First-principles data

Crystal & Symmetry & Case & Functional & Remark & Calculated band gap [eV] & observed \\
\hline
Si & - & (110) face, slab thickness 7.7 Å, H-passivated & DFT-LDA & - & 1.08 & bulk Si (Fd-3m): band gap 1.17 eV (0 K) \\
In$_2$SbAs & P-4m2, no. 115 & - & PBE0 & - & 0.00 & InAs0.50Sb0.50 (alloy, zinc blende, F-43m): band gap 0.11 eV (film, 5 K, magneto-infrared transmission) \\
Si2GeN4 & P21/m & - & HSE06@PBE & - & 4.98 & - \\
Al$_3$Ga$_3$Sb$_2$P$_4$ & Cm, no. 8 & - & r²SCAN & - & 1.08 & - \\
Sr$_2$OS & R-3m, no. 166 & (11-20) face, 3.9-Å-thick slab & PBE0@PBE & - & 3.97 & - \\
GaZr$_2$ & I4/mcm, no. 140 & (101) face, 6.3-Å-thick slab & r²SCAN & - & 0.00 & bulk GaZr2 (C16, I4/mcm): band gap 0 eV (a metal, no gap) \\
wurtzite ZnTe & - & (11-20) face, 8.7-Å-thick slab & HSE06@PBE & - & 2.79 & ZnTe (P63mc): optical gap 3.13 eV (nanostructure, 1.5 nm, (11-20) face, UV-Vis absorption) \\
InAlPAs & R3m & (11-20) surface, 6.2 Å film & RPBE+D3 & - & 0.57 & - \\
ZrHfO$_4$ & Pmmn, no. 59 & (100) face, 5.4-Å-thick slab & PBE0@PBE & - & 5.06 & - \\
TlCu$_2$Se$_2$ & I4/mmm, no. 139 & (100) face, 5.7-Å-thick slab & r²SCAN+SOC & - & 0.00 & - \\
In8Te2Se5S & Pm & sheet, 1 layer & PBE0@PBE & - & 2.93 & - \\
Al$_2$MgH$_8$ & P-3m1, no. 164 & - & PBE+D3(BJ) & - & 4.47 & - \\
delta-TiH2 & Fm-3m & (110) surface, 6.2 Å film & BLYP & - & 0.00 & bulk TiH2 (Fm-3m): band gap 0 eV (metallic, no gap) \\
NaNbO3 & R3c & (11-20) surface, 8.2 Å film & r²SCAN & - & 3.33 & NaNbO3 (Pbcm): optical gap 3.5 eV (at an unstated temperature, by electron energy-loss spectroscopy, on a polycrystal) \\
Cd2HgSSe2 & Imm2 & (100) surface, 8.5 Å film & PBE+D3 & - & 1.16 & - \\
3R-MoSe2 & R3m & sheet, 1 layer & HSE06@PBE & - & 2.10 & MoSe2 (3-layer polytype, R3m): optical gap 1.4 eV (nanostructure, 2 layers, 4 K, photoluminescence) \\
tetragonal SrTiO3 & I4/mcm & - & GW (G0W0 from PBE) & - & 3.47 & band gap 3.26 eV (perovskite, single crystal, 3 K, optical absorption) \\
HfZrGe$_2$Si$_2$ & C2, no. 5 & - & MS2 & - & 0.00 & - \\
CoNiGeSi3 & R3m & - & GGA-PBE & - & 0.00 & - \\
H$_2$MnO$_2$ & - & free-standing 2D crystal & GGA-PBEsol & doubtful: the gap is so narrow that the bands may be crossed or inverted & 0.08 & - \\
CsGeBr$_2$Cl & Cm, no. 8 & (010) face, 12.0-Å-thick slab & r²SCAN & - & 3.01 & - \\
HfZrGeTiO8 & I-4 & - & r²SCAN & - & 3.62 & - \\
Y$_2$Si$_3$N$_4$O$_3$ & P-42$_1$m, no. 113 & (100) face, 3.8-Å-thick slab & PBE0@PBE & - & 4.61 & - \\
BiCaS$_2$F & P4/nmm, no. 129 & free-standing 2D crystal, 1L nanosheet & HSE06@PBE & - & 1.15 & - \\
InAlGa2O6 & R3 & - & HSE & - & 4.40 & - \\
Sc2O3 & P-3m1 & - & GGA-PBE & - & 3.50 & Sc2O3 (bixbyite, Ia-3): band gap 6.3 eV \\
GaIn$_3$N$_4$ & Pm, no. 6 & - & PBEsol+D3(BJ) & - & 0.00 & - \\
B1 InN & - & - & revPBE+D3(BJ) & doubtful: the gap is so narrow that the bands may be crossed or inverted & 0.03 & InN (phase not stated): band gap 0.7 eV (approximate, revised value) \\
NiMoWTi & F-43m, no. 216 & - & GGA-PBE & - & 0.00 & - \\
SnPb$_4$Se$_5$ & I4/mmm, no. 139 & - & HSE & doubtful: the k-points may have missed a band edge, or a crossing of bands & 0.37 & - \\
PbSnSe2 & P4/nmm & (100) surface, 6.5 Å film & PBE0@PBE & - & 1.50 & - \\
α-Fe & - & (001) face, 7.0-Å-thick slab & WC & - & 0.00 & bulk Fe (Im-3m): band gap 0 eV (a metal, no gap) \\